| Crystal | Symmetry | System | Functional | Remark | Result | observed |
|---|---|---|---|---|---|---|
| MgAu₂Zn₆ | C2/m, no. 12 | - | DFT (r2SCAN) | - | cell volume per atom 16.0 Å3/atom | - |
| IrCo4Ag3 | P3m1 | - | DFT (r2SCAN) | - | D(E) averaged from about 0.2 eV below to about 0.2 eV above E_F 0.694 states/eV per atom; spin polarization near the Fermi level -47.76 %; largest local magnetic moment (spin contribution) 1.975 Bohr magnetons | - |
| CrB-type YGe | Cmcm, no. 63 | - | hybrid DFT (HSE06) | - | bulk modulus B_0 84 GPa | - |
| Sr₂GeO₂Te₂ | C2/m, no. 12 | external pressure of 1.5 GPa | PET-OMAD-S (machine-learned potential) | - | cell volume per atom 21.8 Å3/atom | - |
| TiRhCoPb | R3m, no. 160 | - | DFT (PBEsol) | - | largest local magnetic moment (spin contribution) 1.208 Bohr magnetons | - |
| BeZn₃TeS₃ | Imm2, no. 44 | ordered, space group Cm, 42% unlike pairs | r2SCAN0 | doubtful: it includes the strain energy of another functional's geometry | energy relative to the R3m ordering 10.24 meV atom⁻¹ | - |
| neptunium(III) bromide (NpBr₃) | P6₃/m, no. 176 | - | DFT (PBEsol) | - | lattice parameter a 7.787 Å; c lattice constant 4.352 Å; density 6.928 g/cm^3; nearest-neighbor distance averaged over all atoms 3.003 Å; minimum first-shell distance around Br 3.003 Å; longest Br bond length in the first coordination shell 3.585 Å | a = 7.917, c = 4.382 Å (diffraction), density 6.62 g/cm³ (α, hexagonal) |
| PtSn₄ | P3₁21, no. 152 | - | r2SCAN+rVV10 | - | cell volume per atom 23.9 Å3/atom | PtSn4 (Ccce): volume 23.39 Å³/atom (diffraction) |
| Mo3Fe | Pm-3n | - | PET-OMat-S (machine-learned potential) | - | lowest q = 0 optical phonon frequency ν_opt (minus sign if imaginary) 126.0 cm^-1 | - |
| ordered Rb₀.₅Na₂.₅As | Immm, no. 71 | under biaxial strain of -0.5% in the (010) plane | DFT (r2SCAN) | - | strain energy 0.233 meV atom⁻¹; mean in-plane normal stress in the tension-positive convention -0.195 GPa | - |
| Pb₃Cd₂Se₂Te₃ | R3m, no. 160 | - | DFT (r2SCAN) | - | density 7.709 g/cm^3; nearest-neighbor distance averaged over all atoms 3.040 Å; lattice parameter a 4.395 Å; c lattice constant 53.58 Å; avg. NN distance at the Cd site (6 neighbors) 3.018 Å | - |
| SrB2PtO6 | R-3 | -3.6% biaxial strain in the (0001) plane, other dimensions held | DFT (r2SCAN) | - | m_e* 2.07 m_e | - |
| GeSb₂Se₄ | - | 2D sheet | r2SCAN+rVV10 | doubtful | conduction band minimum below the vacuum level 4.67 eV | - |
| Mg₂Pb₃Se₄Te | Imm2, no. 44 | - | hybrid DFT (HSE06) | - | calculated E_gap 1.27 eV | - |
| SnGe2SeTe2 | P-3m1 | +3% biaxial strain in the (11-20) plane | DFT (r2SCAN) | - | lattice parameter a 4.305 Å; c lattice constant 10.71 Å; density 5.920 g/cm^3; nearest-neighbor distance averaged over all atoms 2.965 Å; minimum first-shell distance around Te 3.020 Å; longest Te bond length in the first coordination shell 3.219 Å | - |
| ordered Mg₀.₂Hg₀.₄Zn₀.₄Se | C222₁, no. 20 | - | SOGGA | - | cell volume per atom 25.4 Å3/atom | - |
| C28H16N2 | C2/c | at 3 GPa | rVV10 | - | longest N bond length in the first coordination shell 1.347 Å; volumetric change -12.57 % | - |
| alpha-tungsten(VI) chloride | - | +6.75% [11̄00]/[112̄0] shear strain | mTASK | doubtful | m_e* 1.86 m_e | - |
| CrCo | R3̄m, no. 166 | - | MEAM (force field) | - | cell volume per atom 11.3 Å3/atom | - |
| WSe3 | Pm-3m | - | r2SCAN+rVV10 | doubtful: it includes the strain energy of another functional's geometry | ΔH_f 0.26 eV per atom | - |
| L12 VPd₃ | - | under biaxial strain of +1% in the (001) plane | MEAM (force field) | - | strain energy 1.563 meV atom⁻¹; mean in-plane normal stress in the tension-positive convention 1.685 GPa | - |
| BaSrCrSnO₆ | F4̄3m, no. 216 | +3% biaxial strain in (001), no Poisson relaxation | DFT (r2SCAN) | - | nearest-neighbor distance averaged over all atoms 2.160 Å; minimum first-shell distance around Sn 2.080 Å; longest Sn bond length in the first coordination shell 2.099 Å | - |
| ordered BaSi₀.₂₅Ge₀.₇₅ | Cm, no. 8 | -0.8% uniaxial deformation along [010] | DFT (r2SCAN) | - | lattice parameter a 10.18 Å; unit-cell parameter b 8.480 Å; c lattice constant 6.550 Å; density 5.072 g/cm^3; nearest-neighbor distance averaged over all atoms 3.001 Å; minimum first-shell distance around Ge 2.555 Å | - |
| CaCu₄As₂ | P4₂/mnm, no. 136 | - | hybrid DFT (HSE06) | - | D(E) averaged from about 0.4 eV below to about 0.4 eV above E_F 0.120 states/eV per atom | - |
| MgSnO₂ | Imma, no. 74 | - | HSE06+D3 | - | calculated min. direct gap 2.748 eV | - |
| Rb3CoH6 | Fm-3m | - | N12 | - | ΔH_f -0.06 eV per atom | - |
| ScVTa₂O₈ | P2, no. 3 | - | DFT (r2SCAN) | - | cell volume per atom 11.4 Å3/atom | - |
| Nb₂Rh₂InSb | I4̄2d, no. 122 | - | hybrid DFT (HSE06) | - | calculated E_gap 0.86 eV | - |
| corundum-type Mg₄Ta₂O₉ | - | under biaxial strain of +3% in the (112̄0) plane | DFT (PBEsol) | - | lattice parameter a 5.249 Å; c lattice constant 14.43 Å; density 5.973 g/cm^3; nearest-neighbor distance averaged over all atoms 1.973 Å; minimum first-shell distance around O 1.904 Å; longest O bond length in the first coordination shell 2.261 Å | unstrained Mg4Ta2O9 (P-3c1): a = 5.161, c = 14.043 Å |
| Cu₅Sn | R32, no. 155 | - | DFT (r2SCAN) | - | density 9.166 g/cm^3; nearest-neighbor distance averaged over all atoms 2.606 Å; lattice parameter a 4.598 Å; c lattice constant 12.95 Å; avg. NN distance at the Cu site (12 neighbors) 2.650 Å | - |
| zirconium(IV) telluride (ZrTe₂) | P6₃mc, no. 186 | +2.4% uniaxial deformation along [112̄0] | HSE06+D3(BJ) | - | D(E) averaged from about 0.2 eV below to about 0.2 eV above E_F 0.139 states/eV per atom | - |
| AgCuHgGeS₄ | Ama2, no. 40 | - | DFT (r2SCAN) | - | D(E) averaged from about 0.4 eV below to about 0.4 eV above E_F 0.347 states/eV per atom | - |